* SnBi, (001) film, about 10 Å thick, with Al for the outermost Sn: LDA theoretical band gap 0.00 eV
* Hf<sub>3</sub>Si<sub>3</sub>P<sub>8</sub> in No. 44: r²SCAN density of states within about 0.4 eV of the Fermi energy 0.265 states/eV per atom
* MnP, film with its surfaces parallel to the (100) planes, thickness ≈ 8 Å, Te substituted for the outermost P: HSE largest atomic spin magnetic moment 3.721 μB
* HfPtSi<sub>2</sub>(100) surface in No. 31, film 8.2 angstroms in thickness: GGA-PBE surface energy 1.09 J/m2
* PbSnSe<sub>2</sub> in No. 1: GGA-PBEsol lattice parameter a 4.249 angstrom, cell parameter along the b axis 7.365 angstrom, c lattice constant 11.25 angstrom
* Ta<sub>2</sub>NbN<sub>3</sub> in No. 174, neutral tantalum vacancy (6-fold site), supercell of 36 atoms: GGA-PBEsol density of states within about 0.4 eV of the Fermi energy 0.201 states/eV per atom
* 2H-Ag(0001) surface, film 7.2 angstroms in thickness: SCC-DFTB (tight binding) density of states within about 0.2 eV of the Fermi energy 0.376 states/eV per atom
* WSSe in No. 160, two-dimensional crystal, layer count 1: HSE06@PBE (remark: doubtful) EA 2.92 eV
* GaSb: SCAN (remark: doubtful: it includes the strain energy of another functional's geometry) formation enthalpy -0.15 eV per atom; vs measured: formation enthalpy = -44 kJ/mol (zincblende, 298 K)
* MgFeF<sub>4</sub>, film with its surfaces parallel to the (100) planes, ~10 Å thick ({110} of the parent tetragonal lattice), outermost F replaced by H: revPBE net magnetization 0.67 μB per atom
* MoW<sub>3</sub>Te<sub>8</sub> in No. 6: MS2 density of states within about 0.4 eV of the Fermi energy 0.295 states/eV per atom
* Fe<sub>2</sub>AsI, tellurium at the arsenic position in a sheet, x_Te = 11.1%: GGA-PBE density of states within about 0.4 eV of the Fermi energy 0.712 states/eV per atom, spin polarization near E<sub>F</sub> -9.78 %, total magnetic moment per cell 47.54 μB, largest atomic spin magnetic moment 2.621 μB
* B1 RbF(001) surface, film 17.2 angstroms in thickness: GGA-PBE surface energy 0.15 J/m2
* Al<sub>5</sub>P<sub>2</sub>As<sub>3</sub> in No. 8: PW91 theoretical band gap 1.43 eV
* Ga<sub>3</sub>Al<sub>5</sub>N<sub>8</sub> in No. 156, lead at the gallium position (site 2 of 3), x_Pb = 11.1%: GGA-PBEsol total magnetic moment per cell 0.920 μB, largest atomic spin magnetic moment 0.166 μB
* Sr<sub>2</sub>TiTaO<sub>6</sub> in No. 87, niobium at the tantalum position, 1/4 substitution: GGA-PBEsol lattice parameter a 5.586 angstrom, c lattice constant 7.949 angstrom, average of the 6 shortest interatomic distances from the doping site 2.005 angstrom, relative change in volume per atom -0.091 %
* WMoSi4 in P4/mmm, Nb substituting for W, 1 in 4: GGA-PBE density of states within about 0.4 eV of the Fermi energy 0.188 states/eV per atom
* NaAg<sub>3</sub>I<sub>4</sub> in No. 215: GGA-PBE bulk elastic modulus 21 GPa
* In in I4/mmm, (001) surface, 6.9 Å film: GGA-PBE average nearest-neighbor distance 3.362 angstrom, z<sub>max</sub> − z<sub>min</sub> of the slab's atomic positions 4.599 angstrom
* Mg<sub>2</sub>CdZnO<sub>4</sub>(11-20) surface in No. 156, film 6.7 angstroms in thickness: HSE06@PBE ionization potential 6.97 eV
* TaNbC<sub>2</sub> in No. 51, tungsten at the niobium position, 1/8 substitution: PET-MAD-S 1.6 (machine-learned potential) substitution energy E<sub>sub</sub> 1.11 eV
* ZrHfO<sub>4</sub>(001) surface in No. 13, film 7.9 angstroms in thickness: HSE06@PBE theoretical minimum direct energy gap 5.436 eV
* Ti<sub>7</sub>C<sub>3</sub>N<sub>4</sub> in No. 160, zirconium at the titanium position (site 6 of 7), x_Zr = 4.76%: r²SCAN lattice parameter a 3.035 angstrom, c lattice constant 52.13 angstrom, average of the 6 shortest interatomic distances from the doping site 2.224 angstrom, relative change in volume per atom 1.466 %
* Si<sub>2</sub>GeSn in No. 156: GGA-PBEsol density of states within about 0.4 eV of the Fermi energy 0.099 states/eV per atom
* MnP-type IrSi(100) surface in No. 62, film 8.3 angstroms in thickness: rev-vdW-DF2 density of states within about 0.2 eV of the Fermi energy 0.627 states/eV per atom
* Y<sub>2</sub>GeI<sub>2</sub> in No. 166: PBE+D3(BJ) formation enthalpy -1.46 eV per atom
* AuGa2 in Fm-3m, (111) surface, 14.1 Å film: PBEsol+D3 electron work function 4.35 eV
* In2YAlN4 in Pm, Zn substituting for Y, 1 in 4: GGA-PBEsol substitution energy E<sub>sub</sub> 4.49 eV
* VMoPt4 in C2/m, (100) surface, 12.6 Å film: GGA-PBE electron work function 5.36 eV
* Ga<sub>2</sub>SeS in No. 31: GGA-PBE direction-averaged optical dielectric constant 7.788, mean long-wavelength refractive index 2.791; vs measured: Ga2SeS (alloy, P63/mmc): electronic permittivity = 6.21 (single-oscillator fit of optical refractive index)
* PtGe<sub>2</sub> in No. 58, neutral interstitial platinum, 24-atom cell, Pt-rich growth conditions: vdW-DF-cx (remark: doubtful: it includes the strain energy of another functional's geometry) energy of formation 1.40 eV
* AuCu<sub>3</sub>Sn<sub>4</sub>(010) surface in No. 12, film 8.4 angstroms in thickness: r²SCAN (remark: doubtful: it includes the strain energy of another functional's geometry) surface energy 0.87 J/m2